Q: What does PBEsol give for Y5Sn3N8 (space group R-3m, No. 166)?
A: The compression modulus is 141 GPa.

Q: What does rVV10 give for C16H4Cl4N4 (space group P-1, No. 2) (1 GPa)?
A: The average electron effective mass is 2.19 m_0.

Q: What does r2SCAN give for Pb2FeTaO6 (space group Pmm2, No. 25) (uniaxial [001] strain of -1%) (remark: not the ground state)?
A: The first-shell Pb bond distance (max.) is 3.183 Å.

Task: estimate the HSE06 result for TiSiC2 (space group P-4m2) (remark: without LO-TO splitting).
Answer: highest-frequency Γ mode without LO–TO splitting 793 cm⁻¹

When C7H3ClN2O2 (P-1) at ambient pressure is measured, the volume is 12.91 Å³/atom (294 K, diffraction).
Task: estimate the rVV10 result for C7H3ClN2O2 (space group P-1, No. 2) (1.5 GPa).
Answer: atomic volume 11 A^3/atom

Task: estimate the r2SCAN result for CrRhNi2 (space group F222, No. 22) ((001)-plane biaxial strain: -1.2%) (remark: doubtful).
Answer: magnetic moment per atom 0.0 Bohr magnetons per atom

Q: What does MS-PBEl give for VO2(R) (+3.6% shear deformation between [110] and [001])?
A: The magnetic moment per atom is 0.3 Bohr magnetons per atom.

Q: What does MACE-MPA-0 (machine-learned potential) give for RbSeO2F (space group P21/m, No. 11) ((001)-plane biaxial strain: -1.6%)?
A: The elastic strain energy is 1.494 meV/atom and the direction-averaged in-plane stress σip (positive for tension) is -0.693 GPa.

Task: estimate the PBEsol result for CsKLaBiS4 (space group P2/m) (on the lattice of CsKLaBiSe4).
Answer: average electron effective mass 0.36 m_0

Task: estimate the PBEsol result for RuNi7Ge4 (space group P-3m1, No. 164).
Answer: E_f -0.3 eV atom⁻¹

Task: estimate the PBEsol result for Ba2Pd2Ag (space group C2/c) (on the lattice of Sr2Pd2Ag).
Answer: DOS within ~0.2 eV of EF 0.466 states/eV per atom, Voigt–Reuss–Hill shear modulus 21.73 GPa, VRH Young's modulus 59.27 GPa, Poisson's ratio (Voigt–Reuss–Hill average) 0.364, longitudinal sound speed in the polycrystalline material 3.476 km/s and transverse acoustic velocity vT in polycrystalline form 1.608 km/s

Task: estimate the HSE06 result for Sn2GeTeSe3 (space group P1, No. 1) (P1-type order, 42% pairs of dissimilar atoms) (remark: doubtful: it includes the strain energy of another functional's geometry).
Answer: energy relative to the Cm ordering -5.481 meV/atom

Task: estimate the r2SCAN result for PdCo3SiGe3 (space group Cm).
Answer: smallest first-neighbour distance of cobalt 2.219 Å and first-shell Co bond distance (max.) 2.795 Å

Task: estimate the PBEsol result for TaCu5 (space group Cmmm, No. 65) (remark: without LO-TO splitting).
Answer: highest-frequency Γ mode without LO–TO splitting 228 cm⁻¹

Q: What does PBEsol give for Ca3In2O5Se (space group P4/mmm, No. 123)?
A: The atomic volume is 16 A^3/atom.

Q: What does PET-OMat-S (machine-learned potential) give for Sn3Ge2Pb7 (space group P3m1, No. 156)?
A: The E_f is 0.2 eV atom⁻¹.

Q: What does r2SCAN give for Ba2IrO4 (space group I4/mmm, No. 139) ((001)-plane biaxial strain: +1%)?
A: The relative change in the (001) interplanar spacing is -0.601 %.

Q: What does PBEsol give for FeCuSi (space group Cmcm, No. 63) (16 GPa)?
A: The atomic volume is 10 A^3/atom.

Task: estimate the OFR2 result for NaPdAu3C6N6 (space group P312) (at 12 GPa).
Answer: calculated band gap 0.0 eV

Q: What does HSE06 give for Fe2Pd3Ni3 (space group Pmmm, No. 47) ((001)-plane biaxial strain: -1%)?
A: The DOS within ~0.2 eV of EF is 0.260 states/eV per atom, the DOS spin polarization near EF is -27.23 % and the largest single-site spin moment (m_max) is 3.647 μ_B.

Task: estimate the PBEsol result for Ca2AlGaN2 (space group P4mm) (on the lattice of Ca2InGaN2) (remark: doubtful: the k-mesh, or the interpolation on it, may be too coarse).
Answer: DOS within ~0.2 eV of EF 0.146 states/eV per atom

Task: estimate the GAM result for ordered In0.25Ga0.75P (space group P3m1, No. 156) ((10-10)-plane biaxial strain: -3%).
Answer: average electron effective mass 0.22 m_0

Task: estimate the LDA result for YTiPt6 (space group P4/mmm, No. 123) (remark: doubtful: it includes the strain energy of another functional's geometry).
Answer: E_f -1.0 eV atom⁻¹

Task: estimate the r2SCAN result for ordered Mg0.5Zn0.5In2Se4 (space group R3m, No. 160).
Answer: calculated band gap 0.4 eV